Compound, Symmetry, System, Theory, Remark, Result, experimental value
SrIrNiP2, "I-4m2, no. 119", -, GGA-PBEsol, -, Voigt–Reuss–Hill shear modulus 14.87 GPa; E_Hill 42.23 GPa; Poisson's ratio (Hill) 0.420; longitudinal acoustic velocity (polycrystalline average) 3.752 km/s; shear sound speed (polycrystalline) 1.394 km/s; Debye temperature derived from elastic moduli 181.9 K, -
Sc6Ru2Li3Ag, "I4mm, no. 107", -, PET-OMat-S (machine-learned potential), -, "Voigt–Reuss–Hill shear modulus 24.79 GPa; E_Hill 62.86 GPa; ω_max(Γ) of the simulation cell 355.6 1/cm; E_mix (ref. Sc3RuAg2 and Sc3RuLi2, both P4/mmm) -13.99 meV/atom; Poisson's ratio (Hill) 0.268; longitudinal acoustic velocity (polycrystalline average) 4.312 km/s", -
RuBiSe, "P21/c, no. 14", -, PET-OMAD-S (machine-learned potential), -, Voigt–Reuss–Hill shear modulus 65.62 GPa; E_Hill 164.9 GPa; Poisson's ratio (Hill) 0.257; longitudinal acoustic velocity (polycrystalline average) 4.392 km/s; shear sound speed (polycrystalline) 2.512 km/s; Debye temperature derived from elastic moduli 302.6 K, -
CuZnAl4, I41/amd, -, SevenNet-0 (machine-learned potential), -, Voigt–Reuss–Hill shear modulus 23.97 GPa; E_Hill 65.34 GPa; elastic constant C11 99.89 GPa; elastic constant C12 70.60 GPa; elastic constant C13 65.27 GPa; elastic constant C33 112.5 GPa, -
CdHg3SSeTe2, Amm2, -, PET-OMAD-S (machine-learned potential), -, "Voigt–Reuss–Hill shear modulus 10.70 GPa; E_Hill 29.78 GPa; ω_max(Γ) of the simulation cell 226.8 1/cm; E_mix (ref. Hg4SSeTe2 and Cd4SSeTe2, both Amm2) -1.401 meV/atom; Poisson's ratio (Hill) 0.392; longitudinal acoustic velocity (polycrystalline average) 2.865 km/s", -
Ga2Al2PSb3, "P3m1, no. 156", -, PET-MAD-S 1.6 (machine-learned potential), -, Voigt–Reuss–Hill shear modulus 32.98 GPa; E_Hill 83.03 GPa; elastic constant C11 103.6 GPa; elastic constant C12 39.14 GPa; elastic constant C13 26.67 GPa; elastic constant C33 124.0 GPa, -
GdAuF6, "R-3, no. 148", -, GGA-PBEsol, -, Voigt–Reuss–Hill shear modulus 11.16 GPa; E_Hill 21.61 GPa; elastic constant C11 20.08 GPa; elastic constant C12 -9.92 GPa; elastic constant C13 7.43 GPa; elastic constant C33 28.80 GPa, -
Mg2CuGaSe4, I-42m, -, PET-OMAD-S (machine-learned potential), -, Voigt–Reuss–Hill shear modulus 19.58 GPa; E_Hill 52.48 GPa; elastic constant C11 69.89 GPa; elastic constant C12 46.09 GPa; elastic constant C13 46.67 GPa; elastic constant C33 73.52 GPa, -
InGaB2P4, "Amm2, no. 38", -, HISS, -, "Voigt–Reuss–Hill shear modulus 81.64 GPa; E_Hill 199.3 GPa; Poisson's ratio (Hill) 0.221; theoretical Vickers hardness (H_v, empirical model) 12.33 GPa; longitudinal acoustic velocity (polycrystalline average) 7.409 km/s; shear sound speed (polycrystalline) 4.435 km/s", -
half-Heusler LuNiSb, F-43m, at 4 GPa, GGA-PBEsol, -, Voigt–Reuss–Hill shear modulus 74.14 GPa; E_Hill 185.7 GPa; elastic constant C11 241.4 GPa; elastic constant C12 66.75 GPa; elastic constant C44 66.47 GPa, -
Al2AsPSe8, C2, -, SevenNet-0+D3(BJ) (machine-learned potential), -, Voigt–Reuss–Hill shear modulus 8.61 GPa; E_Hill 23.37 GPa; Poisson's ratio (Hill) 0.357; longitudinal acoustic velocity (polycrystalline average) 2.964 km/s; shear sound speed (polycrystalline) 1.398 km/s; Debye temperature derived from elastic moduli 160.5 K, -
BaAgBiS3, "P21/m, no. 11", -, GGA-PBEsol, -, Voigt–Reuss–Hill shear modulus 24.79 GPa; E_Hill 63.40 GPa; Poisson's ratio (Hill) 0.279; longitudinal acoustic velocity (polycrystalline average) 3.671 km/s; shear sound speed (polycrystalline) 2.032 km/s, -
SrFe2O6, "P-31m, no. 162", -, GGA-PBEsol, not the ground state, Voigt–Reuss–Hill shear modulus 47.62 GPa; E_Hill 125.3 GPa; elastic constant C11 217.4 GPa; elastic constant C12 97.67 GPa; elastic constant C13 71.56 GPa; elastic constant C33 140.1 GPa, -
Zr2Cu2GeSiAs2, "P-4m2, no. 115", -, PET-MAD-S 1.6 (machine-learned potential), -, Voigt–Reuss–Hill shear modulus 65.98 GPa; E_Hill 164.4 GPa; elastic constant C11 202.2 GPa; elastic constant C12 72.64 GPa; elastic constant C13 64.86 GPa; elastic constant C33 167.1 GPa, -
Hf2P2TeSe, Imm2, -, PET-OMat-S (machine-learned potential), -, Voigt–Reuss–Hill shear modulus 53.84 GPa; E_Hill 134.3 GPa; Poisson's ratio (Hill) 0.247; longitudinal acoustic velocity (polycrystalline average) 4.330 km/s; shear sound speed (polycrystalline) 2.510 km/s; Debye temperature derived from elastic moduli 304.2 K, -
PbGeO4, "P21/c, no. 14", -, WC, -, Voigt–Reuss–Hill shear modulus 76.21 GPa; E_Hill 199.5 GPa; ω_max(Γ) of the simulation cell 674.1 1/cm; Poisson's ratio (Hill) 0.309; longitudinal acoustic velocity (polycrystalline average) 5.653 km/s; shear sound speed (polycrystalline) 2.974 km/s, -
Ag2S, "Cmcm, no. 63", -, GGA-PBEsol, -, Voigt–Reuss–Hill shear modulus 9.53 GPa; E_Hill 26.08 GPa; Poisson's ratio (Hill) 0.369; longitudinal acoustic velocity (polycrystalline average) 2.542 km/s; shear sound speed (polycrystalline) 1.160 km/s, -
CdAlSbSe, R3m, -, SevenNet-l3i5 (machine-learned potential), -, Voigt–Reuss–Hill shear modulus 15.70 GPa; E_Hill 41.96 GPa; elastic constant C11 65.76 GPa; elastic constant C12 33.44 GPa; elastic constant C13 28.10 GPa; elastic constant C33 73.57 GPa, -
Rb2Mg2PSb, "P4mm, no. 99", -, PET-OMat-S (machine-learned potential), -, Voigt–Reuss–Hill shear modulus 14.69 GPa; E_Hill 35.80 GPa; elastic constant C11 53.54 GPa; elastic constant C12 8.67 GPa; elastic constant C13 11.91 GPa; elastic constant C33 26.86 GPa, -
Sr2Zn2Al, "Immm, no. 71", -, MACE-MPA-0 (machine-learned potential), -, Voigt–Reuss–Hill shear modulus 19.93 GPa; E_Hill 50.09 GPa; Poisson's ratio (Hill) 0.257; longitudinal acoustic velocity (polycrystalline average) 3.853 km/s; shear sound speed (polycrystalline) 2.204 km/s; Debye temperature derived from elastic moduli 243.2 K, -
Cu2GeSiAs4, "I-42m, no. 121", -, PET-MAD-S 1.6 (machine-learned potential), -, Voigt–Reuss–Hill shear modulus 33.27 GPa; E_Hill 87.13 GPa; elastic constant C11 98.60 GPa; elastic constant C12 58.25 GPa; elastic constant C13 63.02 GPa; elastic constant C33 126.3 GPa, -
Rb2AuH, "R-3m, no. 166", -, PET-MAD-S 1.6 (machine-learned potential), -, Voigt–Reuss–Hill shear modulus 7.76 GPa; E_Hill 19.02 GPa; elastic constant C11 19.11 GPa; elastic constant C12 5.52 GPa; elastic constant C13 8.34 GPa; elastic constant C33 22.90 GPa, -
AlPbP, "P3m1, no. 156", -, PET-MAD-S 1.6 (machine-learned potential), -, Voigt–Reuss–Hill shear modulus 15.69 GPa; E_Hill 43.08 GPa; elastic constant C11 99.22 GPa; elastic constant C12 38.71 GPa; elastic constant C13 31.44 GPa; elastic constant C33 105.6 GPa, -
SrCaAsCl, R3m, -, PET-OMat-S (machine-learned potential), -, Voigt–Reuss–Hill shear modulus 13.38 GPa; E_Hill 34.76 GPa; elastic constant C11 58.68 GPa; elastic constant C12 22.67 GPa; elastic constant C13 14.71 GPa; elastic constant C33 43.28 GPa, -
TiPtNiZn, "I-4m2, no. 119", -, SevenNet-0 (machine-learned potential), doubtful: it relaxed to a cell whose proportions differ from the given one's by over 8%, Voigt–Reuss–Hill shear modulus 24.19 GPa; E_Hill 69.10 GPa; elastic constant C11 189.5 GPa; elastic constant C12 141.3 GPa; elastic constant C13 152.9 GPa; elastic constant C33 174.7 GPa, -
Sr4SSe3, P4/mmm, -, PET-OMAD-S (machine-learned potential), -, Voigt–Reuss–Hill shear modulus 28.53 GPa; E_Hill 71.23 GPa; elastic constant C11 83.05 GPa; elastic constant C12 41.60 GPa; elastic constant C13 16.71 GPa; elastic constant C33 108.2 GPa, -
Ni6In2N, "Fm-3m, no. 225", -, HSE, -, Voigt–Reuss–Hill shear modulus 55.83 GPa; E_Hill 150.3 GPa; elastic constant C11 206.3 GPa; elastic constant C12 141.6 GPa; elastic constant C44 80.44 GPa; Poisson's ratio (Hill) 0.346, -
LiRhS2, "P-3m1, no. 164", -, PET-MAD-S 1.6 (machine-learned potential), -, Voigt–Reuss–Hill shear modulus 41.80 GPa; E_Hill 106.6 GPa; elastic constant C11 173.1 GPa; elastic constant C12 64.81 GPa; elastic constant C13 42.06 GPa; elastic constant C33 101.1 GPa, -
m-HfO2, -, external pressure of 4 GPa, r²SCAN, -, Voigt–Reuss–Hill shear modulus 111.0 GPa; E_Hill 280.9 GPa; Poisson's ratio (Hill) 0.265; longitudinal acoustic velocity (polycrystalline average) 5.763 km/s; shear sound speed (polycrystalline) 3.258 km/s, "HfO2 (P21/c) at ambient pressure: shear modulus = 109.2 GPa (powder, sonic resonance at room temperature), Young's modulus = 283.6 GPa (powder, sonic resonance at room temperature); HfO2 (phase not stated) at ambient pressure: Poisson's ratio = 0.25 (bulk value)"
ScGeSb, "P4/nmm, no. 129", -, PET-OMat-S (machine-learned potential), -, Voigt–Reuss–Hill shear modulus 44.16 GPa; E_Hill 109.2 GPa; elastic constant C11 130.1 GPa; elastic constant C12 52.99 GPa; elastic constant C13 29.37 GPa; elastic constant C33 138.3 GPa, -
Ba2CaMgZn2Se6, "C2/m, no. 12", -, PET-OMat-S (machine-learned potential), -, Voigt–Reuss–Hill shear modulus 18.01 GPa; E_Hill 45.36 GPa; ω_max(Γ) of the simulation cell 238.4 1/cm; Poisson's ratio (Hill) 0.259; longitudinal acoustic velocity (polycrystalline average) 3.403 km/s; shear sound speed (polycrystalline) 1.940 km/s, -
Rb3K3Te2F2, "Fmmm, no. 69", -, PET-MAD-S 1.6 (machine-learned potential), -, "Voigt–Reuss–Hill shear modulus 13.35 GPa; E_Hill 33.33 GPa; ω_max(Γ) of the simulation cell 237.1 1/cm; E_mix (ref. Rb3TeF and K3TeF, both Pm-3m) 9.161 meV/atom; Poisson's ratio (Hill) 0.248; longitudinal acoustic velocity (polycrystalline average) 3.346 km/s", -